DFT results

- CuAu-ordered AlGaN$_2$, (001)-plane biaxial strain: +2.4%, cell clamped out of plane: GW (G0W0@PBE) computed smallest direct gap 3.835 eV
- C (Fd-3m): GW (G0W0@PBE) computed smallest direct gap 7.376 eV; vs experiment: smallest direct gap = 7.2 eV (diamond, 298 K)
- vacancy-ordered double perovskite Cl$_6$Cs$_2$Sn (Fm$\bar{3}$m), (001) biaxial strain, ε = +1%: HSE06@PBE computed smallest direct gap 4.026 eV; vs experiment: unstrained Cl6Cs2Sn (Fm-3m): optical gap = 4.89 eV (powder, diffuse reflectance)
- AlBP$_2$ (P3m1), (11$\bar{2}$0) biaxial strain, ε = -0.5%: HSE06@PBE computed smallest direct gap 2.071 eV
- CdS$_3$Zn$_2$ (P3m1): GW (G0W0@PBE) computed smallest direct gap 2.510 eV
- CaMg$_2$N$_2$ (P$\bar{3}$m1), (0001) biaxial strain, ε = -2.4%: LDA computed smallest direct gap 2.523 eV; vs experiment: unstrained CaMg2N2 (P-3m1): band gap = 3.25 eV (powder, optical reflectance)
- InAl2PAs2 (P3m1), -2.25% uniaxial strain along [1-100]: HSE06@PBE computed smallest direct gap 1.587 eV
- Al$_2$AsSb (P$\bar{4}$m2), -2.4% [001] uniaxial strain: PBEsol computed smallest direct gap 0.594 eV
- AlN: AM05 computed smallest direct gap 4.235 eV; vs experiment: band gap = 6.3 eV (wurtzite, 298 K)
- zinc-blende ZnSe (F-43m), +1% biaxial strain in the (110) plane: mBJ computed smallest direct gap 2.750 eV; vs experiment: unstrained ZnSe (F-43m): band gap = 2.67 eV (300 K, direct)
- CdTe, (001) biaxial strain, ε = -1.5%: revPBE+D3(BJ) computed smallest direct gap 0.798 eV; vs experiment: unstrained CdTe (zincblende, F-43m): band gap = 1.49 eV (298 K, direct)
- cubic SrF2 (Fm-3m), +0.75% biaxial strain in the (110) plane: r2SCAN computed smallest direct gap 7.667 eV